We ran r2SCAN meta-GGA on the (001) surface of CoPdSi2 (P21) (4.6 Å film) and found that its work function φ is 4.74 eV.

We ran rev-vdW-DF2 on an atomically thin sheet of ScHO$_2$ (Cmc2$_1$) (3-layer) and found that its cleavage energy E$_{cl}$ is 0.80 J m⁻².

When a thin (10$\bar{1}$0)-oriented layer of Ni (~9 Å thick, outermost Ni replaced by Pt) is calculated with DFT (PBE), the ⟨d$_{NN}$⟩ is 2.471 Å, the thickness d from the bottommost to the topmost atom is 7.439 Å and the d$_{NN}$ between a substituted site and the rest of the film is 2.521 Å.

When MgGeN$_2$ (P3m1) is calculated with PBE0, the calculated max. energy gap near E$_F$ is 2.158 eV and the calculated gap between the highest occupied and lowest unoccupied levels is 2.158 eV. When MgGeN2 (Pna21) is measured, the band gap is 4.28 eV (film, optical transmittance).

When the Bi$_{Zr}$ defect (site 2 of 2) in Zr$_3$SiO$_8$ (Cmmm) (1 out of 6) is calculated with optB88-vdW (remark: doubtful), the total spin moment per cell is 0.333 μB and the largest single-site spin moment (m$_{max}$) is 0.064 μB.

When TiWHf$_2$C$_4$ (C2/m) is calculated with MACE-MPA-0 (machine-learned potential) (remark: without LO-TO splitting), the ω$_{max}$(Γ) is 703 cm-1.

We ran DFT (PBEsol) on the (10$\bar{1}$0) surface of B$_6$N$_3$As$_2$P (P31m) (4.5-Å-thick slab) (remark: doubtful: it includes the strain energy of another functional's geometry) and found that its surface energy σ is 0.06 J m⁻².

When the (010) surface of NiCo$_5$Fe$_6$ (Cmmm) (11.9-Å-thick slab) is calculated with DFT (PBEsol), the net spin moment is 2.15 Bohr magnetons per atom.